PBEsol predicts that zinc-blende BAs (-0.8% (001) biaxial strain) has an average volume per atom of 13.4 Å³ per atom. As measured, unstrained BAs (F-43m) has a volume of 13.63 Å³/atom (diffraction). PET-MAD-S 1.6 (machine-learned potential) predicts that B20 CoSi (P2_13, #198) has a Hill-averaged shear modulus GH of 120.1 GPa, a Hill-averaged Young's modulus of 303.2 GPa, an elastic stiffness constant C11 of 369.0 GPa, an elastic stiffness constant C12 of 134.1 GPa, an elastic stiffness constant C44 of 122.0 GPa and a Poisson's ratio (Hill) of 0.262. When it is measured, the C11 is 354.3 GPa (single crystal, 6.5 K, sound velocities), the C12 is 133.2 GPa (single crystal, 6.5 K, sound velocities) and the C44 is 115.9 GPa (single crystal, 300 K). MACE-MPA-0 (machine-learned potential) predicts that Hf3ZrMoWN6 (R3, #146) (-1.2% (0001) biaxial strain) has an average volume per atom of 11.4 Å³ per atom. PBEsol gives In4GaP3As2 (R3m, #160) a formation enthalpy of -0.20 eV per atom.